First-principles data

Crystal	Space group	Case	experiment	Functional	Atomic volume [Å^3/atom]
cadmium manganese sulfide CdMnS2	Cm, no. 8	-	-	MACE-MPA-0+D3(BJ) (machine-learned potential)	23.2
Ni7CoSi2Ge2	Pm, no. 6	+2% biaxial strain parallel to (010)	-	PET-OMat-S (machine-learned potential)	11.6
ordered AuAl0.5Ga0.5O2	R-3m, no. 166	-	-	HISS	11.4
Sc4P3S	Cmmm, no. 65	-0.8% biaxial strain parallel to (100)	-	DFT-PBEsol	17.7
scandium yttrium nitride Sc4YN5	I4/m, no. 87	-	-	DFT-PBEsol	11.8
Pt-Ni-Pb compound Pt2Ni3Pb4	P3m1, no. 156	under 6 GPa pressure	-	DFT-HSE06	18.0
C5H5N3O	P-1	at 8 GPa	C5H5N3O (P-1) at ambient pressure: volume = 9.62 Å³/atom (122 K, diffraction)	r2SCAN+D3(BJ)	7.3
ordered ZnSe0.2Te0.8	I-4m2, no. 119	-	-	DFT-PBEsol	26.7
CrGeF4	C2/c, no. 15	under 3 GPa pressure	-	MACE-MPA-0 (machine-learned potential)	13.9
wurtzite beryllium oxide	-	-	volume = 6.90 Å³/atom (diffraction)	DFT-PBEsol	6.9
In3Sc2B2N7	I4mm, no. 107	-	-	DFT-PBEsol	11.1
C16H6Cl2N4	P21/c, no. 14	under 1.5 GPa pressure	C16H6Cl2N4 (P21/c) at ambient pressure: volume = 11.69 Å³/atom (296 K, diffraction)	HSE06+D3(BJ)	10.3